Calculated properties

Calculations on VTiGe2 [Cmmm, orthorhombic] with vdW-DF-C09 yield a density of states N(E) averaged over approximately EF ± 0.2 eV of 0.683 states/eV per atom and an average band velocity magnitude at EF of 3.132 10⁵ m/s.
With PBE, we obtain for SiPN3 [Amm2, orthorhombic] a theoretical minimum direct energy gap of 1.552 eV.
With LDA, we obtain for B1 ZnO (ε_biax = +2% in the (111) plane) a volume per atom of 9.6 A^3/atom. Measurements on unstrained ZnO (P63mc) find a volume of 11.80 Å³/atom (diffraction).
With PBE+rVV10L, we obtain for Sr2ZrTiO6 [Amm2, orthorhombic] a hole eff. mass (directional harmonic avg.) of 1.394 m_e.
Calculations on Au2CuClBr2 [P3m1] with PET-OMat-S (machine-learned potential) (remark: without LO-TO splitting) yield a highest optical phonon frequency at Γ of 162 cm^-1.
With PBEsol, we obtain for Au [Fm-3m] an incompressibility of 175 GPa. When Au (Fm-3m) is measured, the bulk modulus is 171 GPa.
With PBEsol, we obtain for a sheet of TaSe2 (on the lattice of TaS2) a density of states N(E) averaged over approximately EF ± 0.2 eV of 0.617 states/eV per atom.
Calculations on PbSi7C8 [P3m1, trigonal] (under 20 GPa) with r2SCAN yield a volume per atom of 10.3 A^3/atom.